Simulation summary

α-gallium telluride, 2D form, 2-layer
functional: HSE06@PBE
calculated bandgap energy: 1.78 eV
observed: GaTe (C2/m): band gap = 1.67 eV (nanostructure, 4 layers, room-temperature photoluminescence peak)

SrMg2FeH8 (P-3m1), (10-10) surface, 7.8 Å film
functional: HSE
remark: doubtful
calculated bandgap energy: 3.92 eV

ordered Zr0.5Ti0.5O2(100) surface (Pmn2_1), 5.8 Å thin film
functional: r²SCAN
calculated bandgap energy: 4.59 eV
observed: bulk Zr0.5Ti0.5O2 (alloy, Pbcn): band gap = 3.65 eV (diffuse reflectance at room temperature)

Au, (001) film, about 12 Å thick
functional: PBE+SOC
calculated bandgap energy: 0.00 eV

monoclinic zirconia(010) surface, 5.2 Å thin film
functional: HSE06@PBE
calculated bandgap energy: 3.69 eV
observed: bulk ZrO2 (P21/c): band gap = 5.5 eV

rock-salt silver chloride(001) surface (Fm-3m), 13.6 Å thin film
functional: r²SCAN
calculated bandgap energy: 1.49 eV
observed: bulk AgCl (rock-salt, Fm-3m): band gap = 3.2 eV (300 K, indirect)

ordered Ge0.5Si0.5P (Cm), 2D form, 2-layer
functional: DFT-LDA
calculated bandgap energy: 0.90 eV

InGaO3(0001) surface (R-3), 4.7 Å thin film
functional: PBE+D3(BJ)
calculated bandgap energy: 1.40 eV
observed: bulk InGaO3 (β-Ga2O3 type, C2/m): band gap = 3.3 eV (approximate)